Calculated properties

| compound | symmetry | system | experimental value | theory | remark | result |
|---|---|---|---|---|---|---|
| Ge₂HfO₈Sn | C2/m | - | - | SG4 | - | calculated maximum bandgap in the neighbourhood of the Fermi energy 1.837 eV; calculated energy of the lowest unoccupied state relative to the highest occupied state 1.837 eV |
| rhombohedral CuO₂Sc | - | - | optical gap 3.88 eV (3-layer polytype, powder, UV-vis absorption spectra) | DD-RSH-CAM | - | calculated maximum bandgap in the neighbourhood of the Fermi energy 4.642 eV; calculated energy of the lowest unoccupied state relative to the highest occupied state 4.642 eV |
| MgZn4Te5 | I-4m2 | Ga substituting for Zn (site 1 of 2), 1 in 12 | - | HSE06 | - | calculated maximum bandgap in the neighbourhood of the Fermi energy 1.650 eV; calculated energy of the lowest unoccupied state relative to the highest occupied state 0.000 eV |
| GaIn₆N₈Y | P-42m | neutral Li in an interstitial position, 32-atom host supercell | - | HSE06 | - | calculated maximum bandgap in the neighbourhood of the Fermi energy 1.183 eV; calculated energy of the lowest unoccupied state relative to the highest occupied state 0.000 eV |
| Cs₂PtSSe | Imm2 | - | - | DSH | - | calculated maximum bandgap in the neighbourhood of the Fermi energy 3.055 eV; calculated energy of the lowest unoccupied state relative to the highest occupied state 3.055 eV |
| ordered Na₀.₈Li₀.₂I | R-3m | - | - | r2SCAN | - | calculated maximum bandgap in the neighbourhood of the Fermi energy 4.523 eV; calculated energy of the lowest unoccupied state relative to the highest occupied state 4.523 eV |
| hexagonal cadmium telluride | - | Cd-site Sn, 1 out of 18 | CdTe (P63mc): band gap 1.47 eV (film, UV-Vis absorption) | HSE06+SOC | - | calculated maximum bandgap in the neighbourhood of the Fermi energy 1.032 eV; calculated energy of the lowest unoccupied state relative to the highest occupied state 1.032 eV |
| cotunnite hafnium oxide | - | Hf-site Gd, 6.25% Gd doping | undoped HfO2 (amorphous): band gap 5.7 eV (electron energy loss spectroscopy) | HSE06 | - | calculated maximum bandgap in the neighbourhood of the Fermi energy 4.671 eV; calculated energy of the lowest unoccupied state relative to the highest occupied state 0.000 eV; cell spin magnetic moment 6 Bohr magnetons; max. atomic spin moment m_s 6.837 Bohr magnetons |
| Tl2PtCl6 | Fm-3m | Br substituting for Cl, 1 in 24 | - | GAM | - | calculated maximum bandgap in the neighbourhood of the Fermi energy 1.463 eV; calculated energy of the lowest unoccupied state relative to the highest occupied state 1.463 eV |
| Li₂MnSe₄Sn | I-4 | neutral native Se interstitial, 32-atom host supercell | undoped Li2MnSe4Sn (orthorhombic): band gap 2.03 eV | DD-r2SCANH | - | calculated maximum bandgap in the neighbourhood of the Fermi energy 1.937 eV; calculated energy of the lowest unoccupied state relative to the highest occupied state 1.937 eV; cell spin magnetic moment 0.000 Bohr magnetons; max. atomic spin moment m_s 4.531 Bohr magnetons |
| CuN₂P | I-42d | Cu-site Bi, 1 out of 8 | - | HSE06 | - | calculated maximum bandgap in the neighbourhood of the Fermi energy 1.842 eV; calculated energy of the lowest unoccupied state relative to the highest occupied state 0.504 eV; cell spin magnetic moment 0.000 Bohr magnetons; max. atomic spin moment m_s 0.000 Bohr magnetons |
| CdO₆Zn₅ | C222 | neutral vacancy on the O sublattice (next to 1 Cd and 3 Zn), 24-atom host supercell | - | r2SCAN0 | - | calculated maximum bandgap in the neighbourhood of the Fermi energy 3.079 eV; calculated energy of the lowest unoccupied state relative to the highest occupied state 3.079 eV |
| SeO2 | Pmc21 | - | - | GW (G0W0 from r2SCAN) | - | calculated maximum bandgap in the neighbourhood of the Fermi energy 5.153 eV; calculated energy of the lowest unoccupied state relative to the highest occupied state 5.153 eV |
| AlGa₂In₄P₇ | Cm | neutral Al antisite on the P site (site 3 of 7), 42-atom host supercell | - | HSE06 | - | calculated maximum bandgap in the neighbourhood of the Fermi energy 1.051 eV; calculated energy of the lowest unoccupied state relative to the highest occupied state 0.000 eV; max. atomic spin moment m_s 0.266 Bohr magnetons |
| fergusonite LuNbO4 | C2/c | Pd substituting for Lu, 1 in 4 | - | HSE06 | - | calculated maximum bandgap in the neighbourhood of the Fermi energy 2.182 eV; calculated energy of the lowest unoccupied state relative to the highest occupied state 2.182 eV; cell spin magnetic moment 1 Bohr magnetons; max. atomic spin moment m_s 0.623 Bohr magnetons |
| wurtz-stannite Cu₂MgS₄Si | - | Si-site Ru, 1 out of 4 | undoped Cu2MgS4Si (Pmn21): band gap 3.2 eV (powder, UV/Vis/NIR diffuse reflectance) | MS-B86bl | - | calculated maximum bandgap in the neighbourhood of the Fermi energy 1.016 eV; calculated energy of the lowest unoccupied state relative to the highest occupied state 0.846 eV |
| Bi₂S₂Se | - | neutral vacancy on the Bi sublattice in a sheet, 35-atom host supercell | - | HSE06 | - | calculated maximum bandgap in the neighbourhood of the Fermi energy 1.751 eV; calculated energy of the lowest unoccupied state relative to the highest occupied state 0.000 eV |
| Lu₂O₇SiTi | Cm | O-site S (site 3 of 5), 1 out of 21 | - | HSE06 | - | calculated maximum bandgap in the neighbourhood of the Fermi energy 4.550 eV; calculated energy of the lowest unoccupied state relative to the highest occupied state 4.550 eV |
| Bi2O2Se | I4/mmm | Re substituting for Bi, 1 in 18 | - | HSE06 | doubtful | calculated maximum bandgap in the neighbourhood of the Fermi energy 0.421 eV |
| As₂In₄PSb | I-4 | neutral native As interstitial, 32-atom host supercell | - | HISS | - | calculated maximum bandgap in the neighbourhood of the Fermi energy 0.280 eV; calculated energy of the lowest unoccupied state relative to the highest occupied state 0.280 eV; cell spin magnetic moment 1 Bohr magnetons; max. atomic spin moment m_s 0.307 Bohr magnetons |
| CaGeO3 perovskite | Pnma | Ga substituting for Ge, 1 in 8 | - | HSE06 | - | calculated maximum bandgap in the neighbourhood of the Fermi energy 4.092 eV |
| MgO₈Ta₂Ti | C2 | neutral vacancy on the O sublattice (next to 1 Ta and 1 Ti), 24-atom host supercell | - | HSE06 | - | calculated maximum bandgap in the neighbourhood of the Fermi energy 2.890 eV; calculated energy of the lowest unoccupied state relative to the highest occupied state 1.295 eV |
| Al₆As₇Ga | I-4m2 | neutral Al antisite on the As site (site 1 of 4), 28-atom host supercell | - | PBE0 | doubtful: a hybrid seldom loses a moment, so this one has probably kept a false state from its start | calculated maximum bandgap in the neighbourhood of the Fermi energy 0.724 eV; calculated energy of the lowest unoccupied state relative to the highest occupied state 0.000 eV; cell spin magnetic moment 0.000 Bohr magnetons; max. atomic spin moment m_s 0.000 Bohr magnetons |
| Zn4STe3 | Amm2 | neutral S vacancy, 32-atom cell | - | HSE06 | - | calculated maximum bandgap in the neighbourhood of the Fermi energy 1.828 eV; calculated energy of the lowest unoccupied state relative to the highest occupied state 1.828 eV |